DFT results

TiNb2MoCo8 [P-4m2], -1% biaxial strain in the (100) plane; DFT (PBE); mean atomic volume: 12.3 Å³ per atom
ordered Ga0.5In0.5N [P3m1]; DFT-LDA; mean atomic volume: 13.2 Å³ per atom
D019 GaTi3; DFT (PBEsol); mean atomic volume: 15.7 Å³ per atom; vs experiment: volume 16.54 Å³/atom (diffraction)
tetragonal BaC2 [I4/mmm]; DFT (PBEsol); mean atomic volume: 22.2 Å³ per atom
Mg3ScGaO6 [R3m]; PET-OMat-S (machine-learned potential); mean atomic volume: 11.9 Å³ per atom
BiRu3Hf3As2 [P3], ε_biax = +1.5% in the (0001) plane; DFT (PBEsol); mean atomic volume: 17.3 Å³ per atom
AlZnAu [F-43m]; DFT (PBE); mean atomic volume: 18.8 Å³ per atom
SnMgS2 [P4mm]; DFT-LDA; mean atomic volume: 22.8 Å³ per atom
NiCoFe2 [P2/m], [010] axis strained uniaxially by +2%; DFT (PBEsol); mean atomic volume: 10.9 Å³ per atom
hcp cobalt; DFT (PBEsol); mean atomic volume: 10.3 Å³ per atom; vs experiment: volume 11.08 Å³/atom (diffraction)
ordered Ta0.75Nb0.25 [Fm-3m]; DFT (PBEsol); mean atomic volume: 17.6 Å³ per atom
cubic PbTiO3 [Pm-3m], at 4 GPa; PET-MAD-S 1.6 (machine-learned potential); mean atomic volume: 11.9 Å³ per atom; vs experiment: PbTiO3 (P4mm) at ambient pressure: volume 12.63 Å³/atom (diffraction)